PET-OMAD-S (machine-learned potential) predicts that ordered Sn0.5Si0.5S2 in I-4 has an elastic constant C44 of 19.79 GPa. PET-OMAD-S (machine-learned potential) gives CaGa2As2 in R-3m ([11-20] axis strained uniaxially by +1%) (remark: without LO-TO splitting) an ω_max(Γ) of 271 cm⁻¹. DFT-PBE gives In2GaAl3P6 in P-4m2 (-1% isotropic strain within the (110) plane) a calculated band gap of 1.5 eV. DFT-PBE predicts that B2 TaW has an average volume per atom of 17 A^3/atom. GFN1-xTB (tight binding) gives ordered Sn0.25Ge0.75 in P3m1 (+1.6% isotropic strain within the (0001) plane) a total energy per atom referenced to zero strain of 4.834 meV atom⁻¹ and a half-trace of the in-plane stress tensor (compression negative) of 1.829 GPa. GFN1-xTB (tight binding) predicts that Cu in I4/mmm has an E − E(P63/mmc) of 16.45 meV atom⁻¹. BLYP predicts that RuNbO4 in Cmmm has a N(E) within ~0.2 eV of E_F of 0.603 states/eV per atom, a DOS spin polarization near E_F of -41.57 % and a maximum spin magnetic moment on a single atom of 0.700 Bohr magnetons. DFT (LDA) gives ordered Ga0.75Al0.25P in P-4m2 an average volume per atom of 20 A^3/atom. DFT-PBE gives AgZn2Sn in F-43m (remark: doubtful: the k-mesh, or the interpolation on it, may be too coarse) a N(E) within ~0.2 eV of E_F of 0.461 states/eV per atom. PBE+U predicts that FeNiGeO4 in Pnma has a total magnetic moment per atom of 0.0 μB/atom. PBEsol+SOC predicts that RhPb in P63/mmc (on the lattice of RhSn) has a calculated band gap of 0.0 eV. Measurements on BaCu2Se2 (Pnma) find an optical gap of 1.8 eV (roughly, at room temperature, by optical transmission and diffuse reflectance, on a polycrystal). DFT-PBE predicts that BaCu2Se2 in I4/mmm has a calculated band gap of 0.4 eV. hybrid DFT (HSE06) predicts that a 2D sheet of Bi2ScSbSe2Te4 (remark: doubtful) has a CBM depth below vacuum of 4.5 eV. PBE+D3(BJ)+SOC gives Ag7In3 in P3m1 a calculated band gap of 0.0 eV. When unstrained Cu3SbS4 (famatinite, I-42m) is measured, the band gap is 0.74 eV (298 K). DFT (LDA) gives famatinite (Cu3SbS4) ((100) plane strained biaxially by +3%, remaining dimensions unchanged) a calculated band gap of 0.0 eV. DFT-PBE predicts that Ca2SrTi3O9 in Amm2 (remark: doubtful: it includes the strain energy of another functional's geometry) has an enthalpy of formation of -3.1 eV atom⁻¹. SevenNet-l3i5 (machine-learned potential) predicts that ZnSiO3 in R32 (-1% biaxial strain in the (0001) plane) has a total energy per atom referenced to zero strain of 2.596 meV atom⁻¹ and a half-trace of the in-plane stress tensor (compression negative) of -4.553 GPa. DFT-PBEsol gives ordered Mg0.25Zn0.75O in P-4m2 (+4.5% strain along the [110] axis, no transverse cell relaxation) (remark: without LO-TO splitting) an ω_max(Γ) of 555 cm⁻¹. mBJ predicts that InGaO3 II ((0001) plane strained biaxially by +2%, remaining dimensions unchanged) has a hole effective mass m_h* harmonically averaged over directions of 1.899 m0. DFT-PBEsol gives ZrSn3C4 in Pm (3 GPa) a N(E) within ~0.2 eV of E_F of 0.298 states/eV per atom. DFT-PBE predicts that Li2TiMoO6 in R3 has a calculated band gap of 2.7 eV. PET-OMat-S+D3(BJ) (machine-learned potential) predicts that ordered Ga0.5Al0.5P in P-4m2 has an average volume per atom of 20 A^3/atom. SevenNet-l3i5 (machine-learned potential) predicts that ordered Ta0.75Nb0.25NO in Cm (-1% isotropic strain within the (100) plane) has an average volume per atom of 14 A^3/atom. PET-OMAD-S (machine-learned potential) predicts that GeSiN2O in Cc (+1.5% isotropic strain within the (010) plane) has a total energy per atom referenced to zero strain of 4.723 meV atom⁻¹ and a half-trace of the in-plane stress tensor (compression negative) of 3.864 GPa. GLLB-SC predicts that Sn2ZnF6 in Immm (remark: doubtful) has a hole effective mass m_h* harmonically averaged over directions of 3.013 m0. BLYP predicts that ordered Hf0.25Ti0.75Si0.5Ge0.5 in Pmm2 has an average volume per atom of 17 A^3/atom. DFT-PBEsol predicts that ordered Ge0.625Si0.375 in Pmm2 has an enthalpy of formation of 0.0 eV atom⁻¹. DFT-PBE predicts that ordered Sc0.25Ga0.25Al0.5N in Pm (applied [001]–[010] shear of +1.8%) has a total energy per atom referenced to zero strain of 0.871 meV atom⁻¹ and a tangential stress of 1.311 GPa. DFT-PBEsol gives Hf5ZrN6 in P-62m ([0001] axis strained uniaxially by +2.25%) a N(E) within ~0.4 eV of E_F of 0.291 states/eV per atom. DFT-PBE predicts that BaPbO2 in Pma2 (remark: doubtful: it includes the strain energy of another functional's geometry) has an enthalpy of formation of -1.8 eV atom⁻¹. DFT-PBE predicts that TaGe in I-4m2 has a N(E) within ~0.2 eV of E_F of 0.578 states/eV per atom and an average band velocity magnitude at E_F of 5.951 10⁵ m/s. Experiment gives PbSe (Fm-3m) a Poisson's ratio of 0.29 (300 K, from measured sound speeds, ultrasonic pulse-echo), a longitudinal speed of sound of 3200 m/s (300 K, ultrasonic pulse-echo), a transverse speed of sound of 1750 m/s (300 K, ultrasonic pulse-echo) and a Debye temperature of 156 K (0 K). DFT (r2SCAN) gives clausthalite (PbSe) a ν_H of 0.260, a speed of sound (longitudinal, polycrystalline) of 3.364 km s⁻¹, a speed of sound (shear waves, polycrystal) of 1.915 km s⁻¹ and an elastic-constant Debye temperature T_D of 205.2 K.